First-principles data

DFT-PBEsol gives monoclinic MnNiP2S6 (#5) a largest single-site spin moment (m_max) of 3.962 μ_B.
DFT-r2SCAN predicts that rhombohedral MgNiFe4O8 (magnesium nickel iron oxide) (#160) (-0.8% biaxial strain in the (0001) plane) (remark: not the ground state) has a strain perpendicular to the (0001) plane of 0.737 %.
MACE-MPA-0 (machine-learned potential) gives tetragonal Ta2VC2Si (#107) a bulk elastic modulus of 236 GPa.
PBE+D3(BJ) predicts that trigonal VPt2Se4Te2 (#164) (at 2 GPa) has a calculated VBM–CBM gap of 0.00 eV.
HSEsol predicts that InBN2 (P3m1) has a calculated VBM–CBM gap of 1.89 eV.
Experimentally, unstrained SiO2 (phase not stated) has a band gap of 9.0 eV (indirect). HSE06@PBE gives triclinic SiO2 (#1) (+0.5% biaxial strain in the (001) plane) a calculated VBM–CBM gap of 7.48 eV.
DFT-PBE predicts that L12 Au3Ni has a calculated VBM–CBM gap of 0.00 eV.
DFT-r2SCAN gives Ta2WC3 (P-3m1) an electronic DOS g(E_F) of 0.384 states/eV per atom.
DFT-r2SCAN predicts that 3C-SiC (#216) (remark: doubtful: it includes the strain energy of another functional's geometry) has an energy relative to the R3m phase of -0.04 meV per atom.
As measured, LaCo5 (P6/mmm) has a saturation moment per atom of 1.18 μB (CaCu5 type, 4.2 K). DFT-PBE predicts that CaCu5-type LaCo5 (P6/mmm) has a net magnetic moment μ of 1.14 μB/atom.
DFT-PBEsol gives tetragonal ordered AlP0.75As0.25 (#121) an E_form of -0.54 eV/atom.
DFT-PBEsol gives hexagonal K5AuAs2 (potassium gold arsenide) (#194) (+0.8% biaxial strain in the (10-10) plane) a calculated VBM–CBM gap of 0.34 eV.
Measurements on unstrained LiNi0.5Mn1.5O4 (cation-ordered cubic spinel, P4332) find an ordered moment of 2.8 μB (for Mn, 5 K, neutron powder diffraction). DFT-PBE predicts that rhombohedral Li2NiMn3O8 (lithium nickel manganese oxide) (#166) (+1% biaxial strain in the (0001) plane) (remark: not the ground state) has a largest single-site spin moment (m_max) of 2.468 μ_B, an elastic strain energy of 1.755 meV per atom and an average in-plane normal stress (+ tensile, − compressive) of 2.794 GPa.
PBE+D3(BJ) gives trigonal Ga2NP (#156) (remark: doubtful: it includes the strain energy of another functional's geometry) an E_form of -0.20 eV/atom.
GFN1-xTB (tight binding) gives NiAs-type AlP (#194) (-0.5% biaxial strain in the (0001) plane) (remark: without LO-TO splitting) a highest-frequency Γ mode without LO–TO splitting of 271 cm-1.
In the lab, AgI (P63mc) shows a formation enthalpy of -0.32 eV per atom (at 298 K, from a thermochemical table). DFT-PBEsol predicts that beta-AgI (#186) has an E_form of -0.35 eV/atom.
DFT-r2SCAN predicts that cubic CaHfO3 (at 9 GPa) has a CBM effective mass of 0.50 mₑ.
When Bi (R-3m) is measured, the volume is 35.07 Å³/atom (78 K, diffraction). DFT-PBE predicts that Bi (P63/mmc) has a mean atomic volume of 31.6 Å^3/atom.
SevenNet-l3i5 (machine-learned potential) gives trigonal ordered Cd0.375Zn0.625S (#156) (+2% uniaxial strain along [1-100]) an elastic strain energy of 1.629 meV per atom and a uniaxial normal stress (compression negative) of 1.174 GPa.
PET-OMat-S (machine-learned potential) predicts that monoclinic Nb2TiTaO8 (niobium titanium tantalum oxide) (#8) (remark: without LO-TO splitting) has a highest-frequency Γ mode without LO–TO splitting of 852 cm-1.
DFT-PBE gives trigonal In2GaP2As (#156) (remark: doubtful: the gap is so narrow that the bands may be inverted) a hole effective mass (harmonic mean over directions) of 0.058 mₑ.
rev-vdW-DF2 gives trigonal TaWS3Se (#156) an E_form of -0.97 eV/atom.
DFT-PBE predicts that trigonal HfVWN3 (hafnium vanadium tungsten nitride) (#156) (at 4.5 GPa) (remark: doubtful: the cell's symmetry or starting geometry may have kept it from a lower structure) has an average DOS within approximately ±0.2 eV of the Fermi level of 0.531 states/eV per atom.
GFN1-xTB (tight binding) gives Ga2AlPAs2 (I-4m2) a mean atomic volume of 22.7 Å^3/atom.